Computed values

At the r²SCAN+rVV10 level, La3MgBi5 in P63/mcm shows a formation energy of -0.90 eV/atom.
At the r²SCAN+rVV10 level, PbHgNa$_{2}$ in No. 63 shows a magnetic moment of 0.00 μB/atom.
According to DFT (r2SCAN), AlAg$_{3}$Mg in No. 14 has a formation energy of -0.11 eV/atom.
According to DFT (r2SCAN), Nb$_{5}$Te$_{4}$ in No. 87 has a volume of 22.2 Å³/atom. As measured, it has a volume of 21.63 Å³/atom (diffraction).
According to DFT (r2SCAN), Mg2In2S5 in P-3m1 has an electron-phonon coupling λ with 0.05 holes per atom in r2SCAN of 0.431, a logarithmic mean energy of the phonons that couple with 0.05 holes per atom in r2SCAN of 11.5 meV, a superconducting temperature by anisotropic theory with 0.05 holes per atom in r2SCAN of 0.7 K and a superconducting temperature with 0.05 holes per atom in r2SCAN of 0.7 K.
According to DFT (r2SCAN), ZnGdCsO$_{3}$ in No. 63 has a bulk modulus of 54 GPa.
According to r²SCAN+rVV10, NdBrF$_{2}$ in No. 11 has a bulk modulus of 57 GPa.
According to Boltzmann equation in r²SCAN+U, FeS$_{2}$O$_{6}$ in No. 2 has a share of the lattice thermal conductivity that is tunnelling between modes at 300 K by the Boltzmann equation in r2SCAN+U of 15.05 % and a mean width of the phonons, as a share of their frequency, in r2SCAN+U at 300 K of 3.8 %.
According to AMSET without the carriers' screening of phonons (r²SCAN's bands fitted to HSE06's, with spin-orbit coupling), hawleyite (CdS) has a share of polar phonons in the pure crystal's scattering of holes at 600 K of 93 %, a ratio of the best axis's peak power factor with holes at 600 K by AMSET to the worst axis's at that doping of 1.0, a peak power factor with holes at 600 K by AMSET along the best axis of 15.3 μW/(cm K²), a conductivity with 10¹⁹ holes per cm³ at 600 K by AMSET of 10 S/cm and a mobility with 10¹⁹ holes per cm³ at 600 K by AMSET of 6 cm²/(V s).
At the ensemble Monte Carlo (on r²SCAN's valleys corrected by HSE06) level, BeZnSi$_{2}$N$_{4}$ in No. 82 shows a fall of the electrons' velocity between the field of its maximum and twice that field of 12 %, a maximum drift velocity of electrons of 2.38 10⁷ cm/s, a field at which electrons reach 90% of their maximum velocity of 280 kV/cm, an electron mobility along the field by Monte Carlo of 860 cm²/(V s), a mean energy of electrons at 100 kV/cm of 0.073 eV and a mean velocity of electrons over their first 50 nm at 100 kV/cm of 1.54 10⁷ cm/s.
According to DFT (r2SCAN), a (010)-oriented surface of Ga$_{2}$Y$_{5}$O$_{2}$ in No. 74 has a surface energy of 1.01 J/m2.
According to DFT (r2SCAN), O-form P$_{2}$O$_{5}$ has a formation energy of -2.11 eV/atom. In the lab, it shows a formation enthalpy of -3096 kJ/mol for P4O10 (orthorhombic, 298 K).
According to DFT (r2SCAN), a (11$\bar{2}$0)-oriented surface of Ni$_{12}$Li$_{2}$Si$_{7}$ in No. 174 (NM calculation) has a surface energy of 1.81 J/m2.
At the DFT (r2SCAN) level, a (20$\bar{1}$)-oriented surface of In$_{4}$HgTe$_{3}$ in No. 12 shows a work function of 3.89 eV.
At the DFT (r2SCAN) level, Ga$_{4}$HgP$_{4}$Se in No. 160 shows a magnetic moment of 0.00 μB/atom.
According to DFT (r2SCAN), GaFeMgO$_{4}$ in No. 74 has a magnetic moment of 0.00 μB/atom.
At the DFT (PBEsol) level, AlGa$_{2}$InO$_{6}$ in No. 15 shows a volume of 11.1 Å³/atom.
According to DFT (r2SCAN), a (001)-oriented surface of ZrLi$_{2}$O$_{3}$ in No. 12 has a surface energy of 0.67 J/m2.
According to Boltzmann equation in r²SCAN, Gd$_{2}$CaO$_{4}$ in No. 227 has a mean width of the phonons, as a share of their frequency, in r2SCAN at 300 K of 2.0 %.
At the Boltzmann equation in r²SCAN level, Ba2In2O5 in Ima2 (temperature: 300, grain: 5) shows a mean lattice thermal conductivity at 300 K by the Boltzmann equation in r2SCAN of 2.77 W/(m K), a lattice thermal conductivity in its worst direction at 300 K by the Boltzmann equation in r2SCAN of 2.63 W/(m K), a ratio of the best direction's lattice thermal conductivity to the worst's at 300 K by the Boltzmann equation in r2SCAN of 1.12, a mean width of the phonons, as a share of their frequency, at 300 K by the Boltzmann equation in r2SCAN of 3.31 %, a share of the lattice thermal conductivity that is tunnelling between modes at 300 K by the Boltzmann equation in r2SCAN of 13.36 % and a mean lattice thermal conductivity in grains of 5 nm at 300 K by the Boltzmann equation in r2SCAN of 0.980 W/(m K).
According to r²SCAN+U, Fe$_{4}$O$_{3}$F$_{5}$ in No. 63 has a density of 4.50 g/cm³ and an energy above competing phases of 38 meV/atom.
At the Boltzmann equation in the hybrid HSE06 level, CdBiO$_{3}$ in No. 146 (temperature: 300) shows a mean lattice thermal conductivity at 300 K by the Boltzmann equation in HSE06 of 2.33 W/(m K), a lattice thermal conductivity in its worst direction at 300 K by the Boltzmann equation in HSE06 of 1.84 W/(m K), a ratio of the best direction's lattice thermal conductivity to the worst's at 300 K by the Boltzmann equation in HSE06 of 1.40, a mean width of the phonons, as a share of their frequency, at 300 K by the Boltzmann equation in HSE06 of 5.50 % and a share of the lattice thermal conductivity that is tunnelling between modes at 300 K by the Boltzmann equation in HSE06 of 20.00 %.
At the r²SCAN, from the Fermi surface level, Pt$_{3}$Ru in No. 129 shows a mean plasma frequency of 6.83 eV.
At the DFT (r2SCAN) level, a (11$\bar{1}$)-oriented surface of WPb$_{2}$O$_{5}$ in No. 12 shows a surface energy of 0.29 J/m2.
At the DFT (r2SCAN) level, a (110)-oriented surface of Ag$_{3}$LiO$_{4}$ in No. 2 shows a work function of 4.26 eV.
According to r²SCAN+rVV10, a (110)-oriented surface of Ba$_{3}$O$_{2}$ in No. 109 has a work function of 2.15 eV.
According to r²SCAN, from the Fermi surface, Rh$_{2}$YB$_{2}$C in No. 139 has a mean plasma frequency of 4.63 eV.
At the DFT (r2SCAN) level, FeKO$_{2}$ in No. 122 shows a largest atomic moment of 3.50 μB, a magnetisation of 0.00 T and a lead of parallel spins over the best other order of -441 meV per magnetic atom. Experimentally, FeKO2 (Pbca) has an ordered moment of 3.91 μB (for Fe, neutron powder diffraction).
At the DFT (r2SCAN) level, Ta2NbO7F in Cmmm shows a bulk modulus of 250 GPa.
According to r²SCAN with the coupling to phonons, Ti5N2 in C2/c has a Sommerfeld coefficient γ in r2SCAN of 11.59 mJ/(mol K²).
According to DFT (r2SCAN), Zn$_{2}$AcCa in No. 225 has a width of the hyperbolic range of photon energy of 0.00 eV, a chroma C* of 8, a lightness L* of 83, a redness a* of 0.00, a yellowness b* of -8 and a least plasma energy over polarisations of 4.69 eV.
According to DFT (r2SCAN), Mg$_{6}$SeS$_{5}$ in No. 12 has a density of 2.95 g/cm³, an energy above competing phases of 9 meV/atom and a cohesive energy of 3.93 eV/atom.